{"compound": "rock-salt RbF", "space_group": "Fm-3m", "system": "(001) surface, 17.2 Å film", "method": "HSE06", "calculated band gap E_g [eV]": 6.51, "measured": "bulk RbF (cubic NaCl, Fm-3m): band gap 10.0 eV"}
{"compound": "AuMg₃", "space_group": "No. 194", "method": "PBEsol", "calculated band gap E_g [eV]": 0.00}
{"compound": "ordered Hf₀.₅Zr₀.₂₅Ti₀.₂₅O₂", "space_group": "No. 21", "method": "LDA", "calculated band gap E_g [eV]": 2.91}
{"compound": "Ga₂AlB₃N₃As₃", "space_group": "No. 189", "method": "PBEsol+D3(BJ)", "calculated band gap E_g [eV]": 0.45}
{"compound": "TiHf₂S₆", "space_group": "No. 12", "system": "atomically thin sheet, thickness of 2 layers", "method": "PBE+D3(BJ)", "calculated band gap E_g [eV]": 0.50}
{"compound": "Bi₂Te₂Se", "space_group": "No. 166", "system": "atomically thin sheet, 1-layer", "method": "HSE06@PBE", "calculated band gap E_g [eV]": 1.38, "measured": "bulk Bi2Te2Se (R-3m): band gap 0.3 eV"}
{"compound": "TiTaSi₂", "system": "(010)-oriented film, approximately 10 Å thick, indexed in the unit cell of the ordered structure", "method": "r2SCAN", "calculated band gap E_g [eV]": 0.00}
{"compound": "ordered Ga₀.₇₅Al₀.₂₅As(112̄0) surface", "space_group": "No. 156", "system": "film 6.0 angstroms in thickness", "method": "WC", "calculated band gap E_g [eV]": 0.87, "measured": "Ga0.75Al0.25As (alloy, F-43m): band gap 1.81 eV (film, 300 K, direct, reflectivity)"}
{"compound": "ordered CdS₀.₄Se₀.₄Te₀.₂(100) surface", "space_group": "No. 44", "system": "film 4.3 angstroms in thickness", "method": "rev-vdW-DF2", "calculated band gap E_g [eV]": 2.00}
{"compound": "ordered ZnS₀.₅Te₀.₅(112̄0) surface", "space_group": "No. 156", "system": "film 8.1 angstroms in thickness", "method": "PBEsol", "calculated band gap E_g [eV]": 1.97, "measured": "bulk ZnS0.5Te0.5 (alloy): band gap 2.36 eV"}
{"compound": "AlIn₂P₃", "space_group": "No. 1", "method": "HSE06@PBE", "calculated band gap E_g [eV]": 2.09}
{"compound": "BaPb₃HF₇", "space_group": "No. 38", "method": "HSE03", "calculated band gap E_g [eV]": 4.26}
{"compound": "NbTaN", "space_group": "No. 156", "method": "PW91", "calculated band gap E_g [eV]": 0.00}
{"compound": "SnHfS₄", "space_group": "No. 12", "system": "atomically thin sheet, thickness of 2 layers", "method": "PBE", "calculated band gap E_g [eV]": 0.23}
{"compound": "SnO₂", "system": "(001)-oriented film, ~8 Å thick, outermost Sn replaced by V", "method": "HSE06", "calculated band gap E_g [eV]": 3.21}
{"compound": "Ni₄Pt(100) surface", "space_group": "No. 12", "system": "film 10.8 angstroms in thickness", "method": "PBEsol", "calculated band gap E_g [eV]": 0.00}
{"compound": "GeSiN2O", "space_group": "Cc", "system": "(010) surface, 5.6 Å film", "method": "PBEsol", "calculated band gap E_g [eV]": 2.06}
{"compound": "SnPbCs₂I₃Cl₃", "space_group": "No. 47", "method": "HSEsol", "calculated band gap E_g [eV]": 1.61}
{"compound": "SrHg", "space_group": "Pm-3m", "system": "(110) surface, 8.5 Å film", "method": "PBEsol", "calculated band gap E_g [eV]": 0.00}
{"compound": "ZnCuS₂(112̄0) surface", "space_group": "No. 156", "system": "film 7.3 angstroms in thickness", "method": "PBE", "calculated band gap E_g [eV]": 0.00}
{"compound": "AgFe", "space_group": "No. 123", "method": "LDA", "calculated band gap E_g [eV]": 0.00}
{"compound": "TaInS₂Se₂(001) surface", "space_group": "No. 14", "system": "film 9.5 angstroms in thickness", "method": "rev-vdW-DF2", "remark": "doubtful: the gap is so narrow that the bands may be crossed or inverted", "calculated band gap E_g [eV]": 0.13}
{"compound": "SnHfSiGeO₈", "space_group": "No. 119", "method": "MS2", "calculated band gap E_g [eV]": 2.72}
{"compound": "MgPbSeTe", "space_group": "R3m", "system": "(11-20) surface, 8.5 Å film", "method": "r2SCAN", "calculated band gap E_g [eV]": 1.91}
{"compound": "ordered CdTe₀.₅S₀.₅", "space_group": "No. 115", "method": "PBEsol0", "calculated band gap E_g [eV]": 1.70}
{"compound": "K2MgH2F2", "space_group": "I4/mmm", "system": "(001) surface, 13.3 Å film", "method": "HSE06@PBE", "calculated band gap E_g [eV]": 4.45}
{"compound": "NiFeB₂(100) surface", "space_group": "No. 31", "system": "film 9.2 angstroms in thickness", "method": "r2SCAN", "remark": "doubtful", "calculated band gap E_g [eV]": 0.00}
{"compound": "4H-SiC", "space_group": "No. 186", "method": "PBE0@PBE", "calculated band gap E_g [eV]": 3.84, "measured": "band gap 3.26 eV (4H, 300 K)"}
{"compound": "Hf₂ZrSr₃O₉", "space_group": "No. 65", "method": "revPBE", "calculated band gap E_g [eV]": 3.68}
{"compound": "CdZnSe2", "space_group": "P3m1", "system": "(11-20) surface, 6.3 Å film", "method": "PBE", "calculated band gap E_g [eV]": 1.87, "measured": "bulk CdZnSe2 (alloy, F-43m): band gap 2.1 eV (experimental value quoted from Adachi's 2009 compilation)"}
{"compound": "delta-GaSe", "system": "atomically thin sheet, thickness of 3 layers", "method": "GLLB-SC", "calculated band gap E_g [eV]": 2.31, "measured": "GaSe (P63mc): band gap 2.3 eV (film, 3 layers, 77 K, scanning tunnelling spectroscopy)"}
{"compound": "TiGeO₄(010) surface", "space_group": "No. 65", "system": "film 13.0 angstroms in thickness", "method": "HSEsol", "calculated band gap E_g [eV]": 2.83}